Computed values

- tetragonal SrHfO3 (I4/mcm), +1.5% uniaxial strain along [110], other dimensions held: r²SCAN0 theoretical direct gap E_g,dir 6.734 eV [experiment: SrHfO3 (Pnma): band gap = 6.1 eV (film, spectroscopic ellipsometry)]
- VTi3C4 (Cmmm, orthorhombic): GFN1-xTB (tight binding) (remark: without LO-TO splitting) highest-frequency Γ mode without LO–TO splitting 621 cm⁻¹
- In4IrSc5 (P4/mmm, tetragonal), -0.5% biaxial strain in the (001) plane: LDA (VWN) theoretical band gap 0.00 eV
- SnAu5 (R32, rhombohedral): SCAN DOS within ~0.2 eV of E_F 0.273 states/eV per atom
- GaIn6N7 (R3, rhombohedral): SevenNet-l3i5+D3(BJ) (machine-learned potential) G_H 50.98 GPa, VRH-averaged elastic modulus E 136.0 GPa, elastic constant C11 223.2 GPa, elastic constant C12 101.3 GPa, elastic constant C13 84.56 GPa, elastic constant C33 241.9 GPa
- triiron silicide (Fm-3m, cubic), -4.5% uniaxial strain along [111]: DFT-r2SCAN DOS within ~0.2 eV of E_F 0.696 states/eV per atom, ⟨v_F⟩ 4.006 10⁵ m/s, spin polarization near the Fermi level -37.21 %, maximum atom-resolved spin moment 2.642 Bohr magnetons [experiment: unstrained Fe3Si (D0_3 (AlFe3 type), Fm-3m): ordered moment = 2.2 μB (for Fe, 0 K, C site)]
- CoPd2Ni2 (I4mm): EAM (force field) bulk modulus 160 GPa
- copper(I) hexafluoroantimonate (P3m1, trigonal): r²SCAN+D3(BJ) DOS within ~0.4 eV of E_F 0.162 states/eV per atom, spin polarization near the Fermi level -90.64 %, maximum atom-resolved spin moment 0.713 Bohr magnetons
- AlTlHg2Cl4 (Cm, monoclinic): DFT-PBEsol softest optical mode frequency at q = 0 (negative if unstable) 11.27 cm⁻¹, ε_∞ (isotropic average) 5.599, orientationally averaged refractive index in the long-wavelength limit 2.366
- CdZnCa4 (P4/nmm, tetragonal): PET-MAD-S 1.6 (machine-learned potential) G_H 16.92 GPa, VRH-averaged elastic modulus E 41.33 GPa, elastic constant C11 46.31 GPa, elastic constant C12 10.38 GPa, elastic constant C13 17.76 GPa, elastic constant C33 38.13 GPa
- InHF2 (P6_3/mmc, hexagonal): DFT-HSE06 theoretical band gap 3.36 eV
- Bi2Te2ICl (P3m1, trigonal): GLLB-SC theoretical band gap 1.72 eV
- Ag4CaP2 (Cmmm, orthorhombic): MS2 theoretical band gap 0.00 eV
- OsGe (P2_13, cubic): MS1 volume 14.4 Å³/atom
- Ag6RbCsTe4 (C2/m, monoclinic), -0.8% uniaxial strain along [001]: DFT-PBEsol (remark: doubtful: the result may have an error that comes from the set-up or the analysis) hole eff. mass (directional harmonic avg.) 0.463 m_e
- Ni2LaO4 (I4_1/a, tetragonal): DFT-HSE06 formation energy from the elements -1.98 eV/atom
- UGa (P-6m2): LDA (VWN) DOS within ~0.4 eV of E_F 1.975 states/eV per atom
- CeIr3B (Pm-3m): DFT-PBEsol formation energy from the elements -0.52 eV/atom
- Al5P2AsSb2 (I-4m2, tetragonal): mTASK m_e* 0.38 m_e
- PtTi2S6 (P-3m1, trigonal), on the lattice of Hf2PtS6: rev-vdW-DF2 (remark: doubtful: a control may not isolate what it is meant to, or may not be quite as described) bulk modulus 24 GPa
- MgSn5Se6 (C2/m), +5.4% shear strain between [100] and [010]: DFT-r2SCAN theoretical band gap 0.17 eV
- Cd7STe6 (R3m, rhombohedral): DFT-PBEsol hole eff. mass (directional harmonic avg.) 0.131 m_e
- CoIrMo4Si2 (P-4m2, tetragonal): DFT-PBEsol magnetization M 0.15 μB per atom
- GaTl3Ni4Mn4Nb4 (P-43m, cubic), on the lattice of Nb4Mn4Ni4Al3Ga: HISS theoretical band gap 0.00 eV
- AlAuSe2 (I-42d, tetragonal): MACE-MPA-0 (machine-learned potential) volume 24.9 Å³/atom
- NbMoCr3C2 (Cm), -1% uniaxial strain along [001]: DFT-PBEsol strain-induced change in total energy 0.563 meV per atom, uniaxial stress σ (positive in tension) -1.637 GPa
- Zn7InN2 (P4/mmm): SOGGA theoretical band gap 0.00 eV
- C14H30Cl2N4O8 (P1): HSE06+D3(BJ) theoretical band gap 6.09 eV
- MoW2S4Te2 (Cm, monoclinic), +2% uniaxial strain along [010]: r²SCAN+D3(BJ) (remark: doubtful) m_e* 0.72 m_e
- MnNaRbH6 (F-43m, cubic), on the lattice of KNaMnH6: TASK magnetization M 0.33 μB per atom
- In3BN2P2 (P3m1, trigonal): DFT-PBEsol DOS within ~0.2 eV of E_F 0.110 states/eV per atom
- AlPt2SrGe (P4/nmm, tetragonal), on the lattice of SrPt2SnGe: DFT-HSE06 DOS within ~0.2 eV of E_F 0.475 states/eV per atom